We ran r2SCAN meta-GGA on ScGa2Al2N5 (space group R3m) and found that its lowest ω_opt(Γ) (< 0 if imaginary) is 65.35 cm-1.
We ran MACE-MPA-0 (machine-learned potential) on Mg2Hg2ZnS5 (space group R3m) and found that its lowest ω_opt(Γ) (< 0 if imaginary) is 22.95 cm-1.
When AsTeBr (space group P63mc) is calculated with r²SCAN+D3(BJ), the lowest ω_opt(Γ) (< 0 if imaginary) is 22.72 cm-1, the lattice thermal conductivity at 300 K, averaged over x, y and z is 3.015 W/m·K, the lattice thermal conductivity κ⊥ (normal to c) at 300 K is 4.142 W/m·K, the κL along the c axis at 300 K is 0.761 W/m·K and the average κL at 300 K (isotopically pure) is 3.038 W/m·K.
When RbKTe5 (space group Cm) is calculated with PET-OMat-S (machine-learned potential), the lowest ω_opt(Γ) (< 0 if imaginary) is 40.46 cm-1.
When 2H-SiC (space group P63mc) (-3% uniaxial strain along [0001]) is calculated with DFT (PBEsol), the lowest ω_opt(Γ) (< 0 if imaginary) is 251.6 cm-1, the average ε∞ is 7.057, the static refractive index n(0) averaged over directions is 2.656 and the birefringence Δn (ne − no) is 0.039. Experiment gives unstrained SiC (2H, P63mc) a refractive index of 2.6686 (at 500 nm). Experiment gives unstrained SiC (P63mc) an electronic permittivity of 6.84 (along c, long-wavelength limit of Cauchy fit to measured indices). Experiment gives unstrained SiC (α (4H or 6H)) a size of the birefringence of 0.043 (single crystal, at 589 nm).
We ran EAM (force field) on L12 AuPd3 (space group Pm-3m) and found that its lowest ω_opt(Γ) (< 0 if imaginary) is 111.1 cm-1.
When Al2InGa2As5 (space group Cm) ((010)-plane biaxial strain: +2.4%, cell clamped out of plane) is calculated with HSE06 hybrid DFT, the lowest ω_opt(Γ) (< 0 if imaginary) is 59.56 cm-1.
When Li2MgZnH6 (space group R3) (external pressure of 6 GPa) is calculated with DFT (PBEsol), the lowest ω_opt(Γ) (< 0 if imaginary) is 152.2 cm-1, the average ε∞ is 5.288, the static refractive index n(0) averaged over directions is 2.300 and the birefringence Δn (ne − no) is 0.036.
When Cs2SrMg2S4 (space group C2/m) ((001)-plane biaxial strain: +1.6%, cell clamped out of plane) is calculated with HSE06 hybrid DFT, the lowest ω_opt(Γ) (< 0 if imaginary) is 32.56 cm-1.
When Ga2STe2 (space group I41md) is calculated with DFT (PBEsol), the lowest ω_opt(Γ) (< 0 if imaginary) is 34.13 cm-1.
We ran GFN1-xTB (tight binding) on In4GaP4Bi (space group Imm2) and found that its lowest ω_opt(Γ) (< 0 if imaginary) is 16.50 cm-1.
We ran r2SCAN meta-GGA on V2MoO8 (space group Cmm2) ([010] axis strained uniaxially by -1.5%) and found that its lowest ω_opt(Γ) (< 0 if imaginary) is -171.1 cm-1, its average ε∞ is 5.512 and its static refractive index n(0) averaged over directions is 2.348.
When Ti2Sn (space group I4/mmm) (+1.2% [001]/[100] shear strain) is calculated with HSE06 hybrid DFT, the lowest ω_opt(Γ) (< 0 if imaginary) is 191.4 cm-1.
When Ga2NSb (space group Pmc21) is calculated with DFT (PBEsol), the lowest ω_opt(Γ) (< 0 if imaginary) is 36.91 cm-1.
When NbRh2 (space group Fd-3m) is calculated with r2SCAN meta-GGA, the lowest ω_opt(Γ) (< 0 if imaginary) is -124.8 cm-1.
We ran r2SCAN meta-GGA on Rb3SbTe3 (space group R3m) (keeping the Cs3SbTe3 lattice) and found that its lowest ω_opt(Γ) (< 0 if imaginary) is 37.26 cm-1.
We ran DFT (PBEsol) on InAl5PAs5 (space group Pmm2) (at 4 GPa) and found that its lowest ω_opt(Γ) (< 0 if imaginary) is 47.99 cm-1, its lattice thermal conductivity at 300 K, averaged over x, y and z is 20.87 W/m·K and its average κL at 300 K (isotopically pure) is 20.89 W/m·K.
We ran r2SCAN meta-GGA on Ag3AsO4 (space group P-43n) (+1% biaxial strain in the (001) plane) and found that its lowest ω_opt(Γ) (< 0 if imaginary) is -29.17 cm-1.
We ran DFT (PBEsol) on YInO2S (space group P4mm) and found that its lowest ω_opt(Γ) (< 0 if imaginary) is 124.3 cm-1, its average ε∞ is 5.123 and its static refractive index n(0) averaged over directions is 2.263.
We ran HSE06 hybrid DFT on CaInF6 (space group Fm-3m) and found that its lowest ω_opt(Γ) (< 0 if imaginary) is 39.57 cm-1.
We ran PET-MAD-S 1.6 (machine-learned potential) on Ca4AuCu (space group I422) and found that its lowest ω_opt(Γ) (< 0 if imaginary) is -38.05 cm-1.
When Mg2PbSiSb4 (space group I-4) is calculated with DFT (PBEsol), the lowest ω_opt(Γ) (< 0 if imaginary) is 32.65 cm-1.
When Na2In2OSe3 (space group C2) is calculated with HSE06 hybrid DFT, the lowest ω_opt(Γ) (< 0 if imaginary) is 61.38 cm-1.
When V2AlC MAX phase (space group P63/mmc) (-1.5% biaxial strain in the (11-20) plane) is calculated with DFT (PBEsol), the lowest ω_opt(Γ) (< 0 if imaginary) is 115.5 cm-1.